Computed values

LuVO3 (space group Pnma) (at 10 GPa) was studied in r2SCAN meta-GGA, where its cell parameter a equals 5.589 Å, its lattice parameter b equals 7.361 Å, its c-axis lattice parameter equals 5.094 Å, its density equals 8.682 g/cc, its mean nearest-neighbour (NN) spacing equals 1.998 Å and its shortest center-to-vertex distance in the Lu coordination polyhedron equals 2.156 Å. In experiments on LuVO3 (Pnma), a = 5.561 Å (quoted experimental value, on the paper's own axes).
Within DFT (PBEsol), CsCuCoS2 (space group I-4m2) (+4.5% uniaxial strain along [001]) is found to have a cell parameter a of 3.797 Å, a c-axis lattice parameter of 14.44 Å, a density of 5.099 g/cc, a mean nearest-neighbour (NN) spacing of 2.550 Å, a shortest center-to-vertex distance in the Co coordination polyhedron of 2.303 Å and a longest Co bond length in the first coordination shell of 2.303 Å.
Rb2CuAuCl2Br4 (space group I4/mmm) (at 1 GPa) was studied in HSE06 hybrid DFT, where its cell parameter a equals 7.482 Å, its c-axis lattice parameter equals 10.65 Å, its density equals 4.580 g/cc, its mean nearest-neighbour (NN) spacing equals 2.626 Å and its volumetric change equals -6.663 %.
Within r2SCAN meta-GGA, ScBiFe2O6 (space group R3) (no spin) is found to have a cell parameter a of 5.255 Å, a c-axis lattice parameter of 13.12 Å, a density of 7.332 g/cc and a mean nearest-neighbour (NN) spacing of 1.978 Å.
Within r2SCAN meta-GGA, MgSnF$_{6}$ (magnesium hexafluorostannate) (space group R-3, rhombohedral) (10 GPa) is found to have a cell parameter a of 4.698 Å, a c-axis lattice parameter of 13.65 Å, a density of 4.905 g/cc, a mean nearest-neighbour (NN) spacing of 1.927 Å and a mean bond length between the Sn site and its 6 nearest neighbours of 1.960 Å.
Rh4CuAl5 (space group P4/mmm) was studied in r2SCAN meta-GGA, where its cell parameter a equals 2.965 Å, its c-axis lattice parameter equals 14.97 Å, its density equals 7.700 g/cc, its mean nearest-neighbour (NN) spacing equals 2.573 Å, its shortest center-to-vertex distance in the Rh coordination polyhedron equals 2.574 Å and its longest Rh bond length in the first coordination shell equals 2.583 Å.
AlGaN2 (space group P3m1) was studied in HSE06 hybrid DFT, where its cell parameter a equals 3.131 Å, its c-axis lattice parameter equals 15.35 Å, its density equals 4.769 g/cc, its mean nearest-neighbour (NN) spacing equals 1.905 Å, its shortest center-to-vertex distance in the Ga coordination polyhedron equals 1.926 Å and its longest Ga bond length in the first coordination shell equals 1.956 Å.
InGa7Te2Se6 (space group P3m1) (+1.6% biaxial strain in the (0001) plane) was studied in HSE06+D3, where its cell parameter a equals 3.928 Å, its c-axis lattice parameter equals 33.41 Å, its density equals 4.953 g/cc, its mean nearest-neighbour (NN) spacing equals 2.519 Å, its shortest center-to-vertex distance in the Ga coordination polyhedron equals 2.449 Å and its longest Ga bond length in the first coordination shell equals 2.623 Å.
Within r2SCAN meta-GGA, CoNi7Si2Ge2 (space group Pm) (at 5 GPa) is found to have a cell parameter a of 4.987 Å, a lattice parameter b of 3.686 Å, a c-axis lattice parameter of 7.063 Å, a density of 8.585 g/cc, a mean nearest-neighbour (NN) spacing of 2.306 Å and a shortest center-to-vertex distance in the Ge coordination polyhedron of 2.317 Å.
Within r2SCAN meta-GGA, Sr3BiO6 (space group R-3) (+0.5% uniaxial strain along [0001]) is found to have a cell parameter a of 6.216 Å, a c-axis lattice parameter of 14.88 Å, a density of 5.683 g/cc, a mean nearest-neighbour (NN) spacing of 2.216 Å, a shortest center-to-vertex distance in the Bi coordination polyhedron of 2.103 Å and a longest Bi bond length in the first coordination shell of 2.103 Å.
σ-AlTa$_{2}$ (biaxially strained by +2.4% in the (001) plane) was studied in r2SCAN meta-GGA, where its cell parameter a equals 10.14 Å, its c-axis lattice parameter equals 5.116 Å, its density equals 12.27 g/cc, its mean nearest-neighbour (NN) spacing equals 2.684 Å, its shortest center-to-vertex distance in the Ta coordination polyhedron equals 2.536 Å and its longest Ta bond length in the first coordination shell equals 3.359 Å. Experiment gives unstrained AlTa2 (Nb2Al type, P42/mnm) a = 9.828, c = 5.232 Å. Experiment gives unstrained AlTa2 (P42/mnm) a density of 12.774 g/cm³ (X-ray).
NbO$_{2}$ (niobium dioxide) (space group I4$_{1}$/amd, tetragonal) (biaxially strained by -1.5% in the (001) plane) was studied in r2SCAN meta-GGA, where its cell parameter a equals 3.952 Å, its c-axis lattice parameter equals 8.849 Å, its density equals 6.001 g/cc, its mean nearest-neighbour (NN) spacing equals 1.977 Å, its shortest center-to-vertex distance in the Nb coordination polyhedron equals 1.977 Å and its longest Nb bond length in the first coordination shell equals 2.165 Å. Experimentally, unstrained NbO2 (I41/a) has a density of 5.9 g/cm³ (single crystal, 293 K).
Al$_{2}$Ga$_{3}$P$_{4}$Sb (space group Imm2, orthorhombic) (biaxially strained by +4.5% in the (001) plane) was studied in HSE06 hybrid DFT, where its cell parameter a equals 4.139 Å, its lattice parameter b equals 4.142 Å, its c-axis lattice parameter equals 26.83 Å, its density equals 3.673 g/cc, its mean nearest-neighbour (NN) spacing equals 2.448 Å and its shortest center-to-vertex distance in the Ga coordination polyhedron equals 2.433 Å.
ScInN2 (space group P3m1) (-3.6% uniaxial strain along [0001]) was studied in r2SCAN meta-GGA, where its cell parameter a equals 3.636 Å, its c-axis lattice parameter equals 15.37 Å, its density equals 5.316 g/cc, its mean nearest-neighbour (NN) spacing equals 2.124 Å, its shortest center-to-vertex distance in the N coordination polyhedron equals 2.079 Å and its longest N bond length in the first coordination shell equals 2.248 Å.
Within r2SCAN meta-GGA, AgZr$_{2}$ (space group I4/mmm, tetragonal) is found to have a cell parameter a of 3.261 Å, a c-axis lattice parameter of 12.02 Å, a density of 7.546 g/cc and a mean nearest-neighbour (NN) spacing of 3.024 Å. Experimentally, it has a = 3.246, c = 12.004 Å (diffraction).
Within r2SCAN meta-GGA, SnCdCu$_{2}$STe$_{3}$ (space group Cm, monoclinic) is found to have a cell parameter a of 8.594 Å, a lattice parameter b of 8.618 Å, a c-axis lattice parameter of 7.340 Å, a density of 5.778 g/cc, a mean nearest-neighbour (NN) spacing of 2.471 Å and a conventional unit cell angle β of 125.2 degrees.
Pd$_{3}$Pt$_{2}$ (space group I4/mmm, tetragonal) was studied in DFT (PBEsol), where its cell parameter a equals 2.754 Å, its c-axis lattice parameter equals 19.38 Å, its density equals 16.03 g/cc and its mean nearest-neighbour (NN) spacing equals 2.746 Å.
Within r2SCAN meta-GGA, Pt4Pd5 (space group I4/mmm) is found to have a cell parameter a of 9.982 Å, a c-axis lattice parameter of 2.759 Å, a density of 15.86 g/cc, a mean nearest-neighbour (NN) spacing of 2.718 Å, a shortest center-to-vertex distance in the Pd coordination polyhedron of 2.718 Å and a longest Pd bond length in the first coordination shell of 2.759 Å.
CoLiN (space group Pmn2$_{1}$, orthorhombic) (biaxially strained by +3% in the (010) plane) was studied in r2SCAN meta-GGA, where its cell parameter a equals 2.858 Å, its lattice parameter b equals 4.651 Å, its c-axis lattice parameter equals 4.357 Å, its density equals 4.580 g/cc, its mean nearest-neighbour (NN) spacing equals 1.888 Å and its shortest center-to-vertex distance in the Li coordination polyhedron equals 2.008 Å.
CdSiAs2 (space group Amm2) was studied in r2SCAN meta-GGA, where its cell parameter a equals 8.252 Å, its lattice parameter b equals 8.176 Å, its c-axis lattice parameter equals 11.75 Å, its density equals 4.865 g/cc and its mean nearest-neighbour (NN) spacing equals 2.425 Å. Measurements on CdSiAs2 (chalcopyrite, I-42d) find a density of 5.12 g/cm³ (X-ray density, X-ray diffraction).
Zr$_{2}$I$_{4}$BrCl (space group Pm, monoclinic) (6 GPa) was studied in r2SCAN+D3(BJ), where its cell parameter a equals 6.579 Å, its lattice parameter b equals 6.131 Å, its c-axis lattice parameter equals 6.510 Å, its density equals 5.786 g/cc, its mean nearest-neighbour (NN) spacing equals 2.709 Å and its shortest center-to-vertex distance in the I coordination polyhedron equals 2.828 Å.
Ti$_{5}$Si (space group Cmmm, orthorhombic) (5 GPa) was studied in r2SCAN meta-GGA, where its cell parameter a equals 3.859 Å, its lattice parameter b equals 12.80 Å, its c-axis lattice parameter equals 3.785 Å, its density equals 4.748 g/cc and its mean nearest-neighbour (NN) spacing equals 2.704 Å.
Within r2SCAN+rVV10, SnPtS3Te (space group P3m1) (-1.6% uniaxial strain along [11-20]) is found to have a cell parameter a of 3.689 Å, a c-axis lattice parameter of 11.78 Å, a density of 6.503 g/cc, a mean nearest-neighbour (NN) spacing of 2.544 Å, a shortest center-to-vertex distance in the Pt coordination polyhedron of 2.413 Å and a longest Pt bond length in the first coordination shell of 2.432 Å.
PbSnPd$_{6}$Mg$_{4}$ (space group C2/m, monoclinic) was studied in r2SCAN meta-GGA, where its cell parameter a equals 13.64 Å, its lattice parameter b equals 4.548 Å, its c-axis lattice parameter equals 7.922 Å, its density equals 8.781 g/cc, its mean nearest-neighbour (NN) spacing equals 2.731 Å and its conventional unit cell angle β equals 125.2 degrees.